r²SCAN0 gives Os (space group #194) a V/N of 13.7 Å³/atom. Experiment gives it a volume of 13.98 Å³/atom (diffraction).
HSE06+D3 predicts that In3Pd2 (space group #164) has an enthalpy of formation of -0.65 eV/atom. Experiment gives In3Pd2 (P-3m1) a formation enthalpy of -285 kJ/mol (300 K, high-temperature direct drop calorimetry).
LDA gives baryte (BaSO4) an elastic stiffness coefficient c33 of 128 GPa, an elastic stiffness coefficient c44 of 3.3 GPa and an elastic stiffness coefficient c66 of 27.3 GPa.
r²SCAN+rVV10 gives diamond cubic Si (space group #227) an incompressibility of 98 GPa. As measured, it has a bulk modulus of 98.8 GPa (diamond).
HISS predicts that GdAs (space group #225) (geometry optimized at the r²SCAN+rVV10 level) has a theoretical electronic band gap of 0.00 eV.
HSEsol predicts that α-Zr has a unit-cell parameter a of 3.220 Å and a c-axis lattice parameter of 5.094 Å. When Zr (P63/mmc) is measured, a = 3.22, c = 5.123 Å (hcp).
PBE predicts that Ba3MgNb2O9 (space group P-3m1) has a theoretical electronic band gap of 2.85 eV.
PBE predicts that scheelite-type MoSrO4 (space group #88) has a high-frequency dielectric constant ε_∞ of 3.56.